Calculated properties

Calculations on the Ta-Ni-Co compound Ta4NiCo [I422] (+1% uniaxial strain along [001]) with PBEsol+DMFT yield a calculated band gap of 0.0 eV.
With HSE06 hybrid DFT, we obtain for D022 VPt3 [I4/mmm] (+1.5% uniaxial strain along [110], other dimensions held) a calculated band gap of 0.0 eV.
Calculations on Pb4SnTe5 [R-3m] with HSE06 hybrid DFT yield a calculated band gap of 1.0 eV. In the lab, Pb0.8Sn0.2Te (alloy, Fm-3m) shows a band gap of 0.21 eV (300 K, p-type, near-surface region, from extrapolation of capacitance curve, electrolyte capacitance-voltage).
With HSE06 hybrid DFT, we obtain for MgB2C2 [Pnnm] (at 5 GPa) a calculated band gap of 2.1 eV.
Calculations on calcium selenide (CaSe2) [C2/c] (on the lattice of SrSe2) with DFT (PBEsol) yield a calculated band gap of 0.3 eV.
Calculations on indium aluminum nitride (InAl3N4) [Pmm2] with HSE06 hybrid DFT yield a calculated band gap of 3.2 eV.
With TM, we obtain for tungsten carbide (W2C) [I4/mcm] a calculated band gap of 0.0 eV. Experiment gives W2C (orthorhombic, Pbcn) a band gap of 0 eV (metallic, no gap).
Calculations on the Ca-Y-Rh compound CaYRh2 [P4/mmm] with DFT (PBEsol) yield a calculated band gap of 0.0 eV.
With DFT (PBEsol), we obtain for Ra4S3O [C2/m] a calculated band gap of 2.0 eV.
Calculations on the Ta-Au compound Ta3Au [Cmmm] with HSEsol yield a calculated band gap of 0.0 eV. Measurements on Ta3Au (A15, Pm-3n) find a band gap of 0 eV (a metal, no gap).
Calculations on sodium lithium rhodium chloride (Na2LiRhCl6) [R3] (+1.6% uniaxial strain along [0001], other dimensions held) with DD-r2SCANH yield a calculated band gap of 5.7 eV.
Calculations on CsKLuInCl6 [R3] (on the lattice of CsKScInCl6) with DFT (PBEsol) yield a calculated band gap of 3.2 eV.
Calculations on the Pd-Cu-In-Sn compound Pd2Cu2InSn [I4mm] (+1.6% biaxial strain in the (110) plane) with r2SCAN meta-GGA yield a calculated band gap of 0.0 eV.
With DFT (PBEsol), we obtain for lanthanum indium germanide (La2InGe) [Amm2] a calculated band gap of 0.0 eV.
Calculations on Lu2InSn3O6 [C2/m] (-1% biaxial strain in the (010) plane) with HSE06 hybrid DFT yield a calculated band gap of 0.0 eV.
Calculations on magnesium bismuth oxide (MgBi4O8) [P-1] (-1% biaxial strain in the (001) plane) with HSE06 hybrid DFT yield a calculated band gap of 2.0 eV.
Calculations on cuprite (Cu2O) (+3% shear strain between [110] and [001]) with SOGGA yield a calculated band gap of 0.5 eV. In experiments on unstrained Cu2O (Pn-3m), the band gap is 2.17 eV (300 K, direct).
With PBE0, we obtain for Ca4OS3 [Pmn2_1] (+2.4% shear strain between [100] and [010]) a calculated band gap of 4.6 eV.
With HISS, we obtain for ZrGeSb [P4/nmm] (+2% uniaxial strain along [001]) a calculated band gap of 0.0 eV.
With r2SCAN meta-GGA, we obtain for lead zinc sulfide (Pb5ZnS6) [P-3m1] (on the lattice of Pb5CdS6) a calculated band gap of 0.6 eV.
With r2SCAN meta-GGA, we obtain for Sn7S2Se2Te3 [R-3m] a calculated band gap of 0.0 eV.
Calculations on InGaPSb [R3m] with r2SCAN0 yield a calculated band gap of 0.5 eV.
With r2SCAN+SOC, we obtain for cesium zinc tin telluride (Cs2ZnSnTe4) [I-42m] a calculated band gap of 0.9 eV.
Calculations on TiO2-II [Pbcn] (-1.5% biaxial strain in the (001) plane, other dimensions held) with DD-r2SCANH yield a calculated band gap of 4.4 eV. In the lab, TiO2 (Pbcn) shows a band gap of 3.18 eV (powder, nanostructure, valence-loss EELS and UV-VIS diffuse reflectance).